* NaH in #225, at 3 GPa: PBE0@PBE theoretical bandgap energy 5.75 eV
* Pt3Cu in #187, on the lattice of Ru3Cu: DFT-PBE theoretical bandgap energy 0.00 eV
* MgCdTe2 in P-4m2: DFT (r2SCAN) theoretical bandgap energy 1.99 eV
* GeSi3 in #156, +0.8% biaxial strain in the (0001) plane: hybrid DFT (HSE06) theoretical bandgap energy 1.16 eV
* α-Li3Sb: BLYP+D3(BJ) theoretical bandgap energy 0.50 eV [measured: band gap 1.0 eV (α, Na3As type, thermal gap, approximate)]
* rocksalt SrSe in #225, -3.6% biaxial strain in the (001) plane, other dimensions held: DFT-PBEsol theoretical bandgap energy 1.84 eV [measured: unstrained SrSe (NaCl type, Fm-3m): band gap 3.81 eV (single crystal, 2 K, indirect, X conduction band to Γ valence band)]
* AlB2N2P in #156, -1% biaxial strain in the (0001) plane: HSEsol theoretical bandgap energy 0.56 eV
* NbRh in P4/mmm: DFT (LDA) theoretical bandgap energy 0.00 eV [measured: band gap 0 eV (L1_0, a metal, no gap)]
* ScInGaN3 in #156, +2.25% biaxial strain in the (0001) plane: DFT-PBEsol theoretical bandgap energy 1.39 eV
* TiPtSi in F-43m: DFT-PBEsol theoretical bandgap energy 0.90 eV
* half-Heusler LiZnAs in #216: GW (G0W0@PBEsol) theoretical bandgap energy 1.41 eV [measured: band gap 1.51 eV (300 K, optical absorption edge)]
* wurtzite MgTe: WC theoretical bandgap energy 2.38 eV [measured: band gap 3.49 eV (β, wurtzite, direct)]
* ScAlN2 in #129, +2.4% biaxial strain in the (001) plane: DFT-PBEsol theoretical bandgap energy 0.16 eV
* zincblende ZnS, +2.25% shear strain between [001] and [110]: DFT-PBEsol theoretical bandgap energy 2.03 eV [measured: unstrained ZnS (zincblende, F-43m): band gap 3.85 eV (19 K, measured value quoted from literature)]
* 2H-Ge, started as lonsdaleite: DFT (r2SCAN) (remark: doubtful: so small a gap may close between the k-points) theoretical bandgap energy 0.08 eV
* Zn3S2Se in #119: PBEsol+D3 theoretical bandgap energy 2.08 eV
* CaBe2As2 in #164: DFT (r2SCAN) theoretical bandgap energy 0.96 eV
* CuI in Cmcm: revTPSS theoretical bandgap energy 0.31 eV [measured: CuI (F-43m): band gap 3.0 eV]
* rock-salt NaF in Fm-3m, -1% uniaxial strain along [110]: PBE+D3 theoretical bandgap energy 6.22 eV [measured: unstrained NaF (Fm-3m): band gap 11.5 eV (approximate)]
* V in Im-3m, -1% biaxial strain in the (001) plane: DFT-PBEsol theoretical bandgap energy 0.00 eV [measured: unstrained V (Im-3m): band gap 0 eV (a metal, no gap)]
* Cd3HgSe4 in #215: DFT-PBEsol (remark: doubtful: the gap is so narrow that the bands may be crossed or inverted) theoretical bandgap energy 0.04 eV
* YZnPb in F-43m, on the lattice of YAuPb: DFT-PBEsol theoretical bandgap energy 0.00 eV
* beta-AgI in #186: PBE0 theoretical bandgap energy 2.72 eV [measured: band gap 2.8 eV (wurtzite, 300 K)]
* InGaN2 in #156: HSE06@PBE theoretical bandgap energy 1.37 eV [measured: In0.5Ga0.5N (alloy, wurtzite, P63mc): band gap 1.75 eV (film, 295 K, optical absorption)]
* cubic BN, +3% biaxial strain in the (001) plane: GW (G0W0@PBE) theoretical bandgap energy 5.23 eV [measured: unstrained BN (zincblende, F-43m): band gap 6.4 eV (300 K, indirect)]
* T2-MgAl2C2, +1% uniaxial strain along [11-20]: DFT-PBE theoretical bandgap energy 1.66 eV
* rocksalt AgCl: DFT-PBEsol theoretical bandgap energy 0.72 eV [measured: band gap 3.2 eV (rock-salt, 300 K, indirect)]
* RuWMo2 in #225, on the lattice of TaWMo2: DFT-PBEsol theoretical bandgap energy 0.00 eV
* MgSiO3 in #167: PBE+D3(BJ) theoretical bandgap energy 3.83 eV [measured: MgSiO3 (enstatite, Pbca): band gap 8.8 eV (300 K, normal-incidence specular reflectance)]
* calcite (CaCO3): HSE06@PBE theoretical bandgap energy 7.24 eV
* MgBe2N2 in #164, at 4.5 GPa: DFT (r2SCAN) theoretical bandgap energy 4.78 eV
* cubic HgF2, at 3 GPa: TPSS theoretical bandgap energy 1.11 eV